| Compound | Space group | System | Method | Average volume per atom [Å^3/atom] | measured |
|---|---|---|---|---|---|
| VHfTaC3 | Imm2 | - | GGA-PBEsol | 10.7 | - |
| BN | P-6m2 | -1.5% uniaxial strain along [1-100] | rVV10 | 9.0 | unstrained BN (F-43m): volume 5.91 Å³/atom (diffraction) |